First-principles data

- Ta2WCrP4 (P3m1, no. 156): SevenNet-l3i5 (machine-learned potential) mean atomic volume 15 Å3/atom
- HfTaMoC3 (P-3m1, no. 164), at 20 GPa: MACE-MPA-0 (machine-learned potential) mean atomic volume 11 Å3/atom
- cubic barium tin oxide (Pm-3m, no. 221): DFT-LDA mean atomic volume 14 Å3/atom; vs measured: volume = 13.87 Å³/atom (diffraction)
- ordered MoS0.75Se0.75Te0.5 (P3m1, no. 156), +1.6% biaxial strain in the (0001) plane: PBE+D3(BJ) mean atomic volume 20 Å3/atom
- In2GaSb3 (P3m1, no. 156), -2% uniaxial strain along [0001]: SevenNet-l3i5 (machine-learned potential) mean atomic volume 34 Å3/atom
- anatase (titania), -3% biaxial strain in the (110) plane: DFT (PBEsol) mean atomic volume 11 Å3/atom; vs measured: unstrained TiO2 (I41/amd): volume = 12.01 Å³/atom (diffraction)
- TaMoSe4 (P-6m2, no. 187), +3% uniaxial strain along [11-20]: PBE+D3(BJ) mean atomic volume 21 Å3/atom
- iridium: DFT-LDA mean atomic volume 14 Å3/atom; vs measured: volume = 14.15 Å³/atom (diffraction)
- CuAl3 (Cmmm, no. 65): EAM (force field) mean atomic volume 16 Å3/atom
- Sr2AlNbO6 (P4/mmm), +0.8% biaxial strain in the (001) plane: CHGNet 0.3.0+D3(BJ) (machine-learned potential) mean atomic volume 12 Å3/atom
- Ga6TeS2Se3 (P321, no. 150): PET-OMat-S+D3(BJ) (machine-learned potential) mean atomic volume 24 Å3/atom
- Co2NiSi6 (P-3m1, no. 164): DFT (PBEsol) mean atomic volume 13 Å3/atom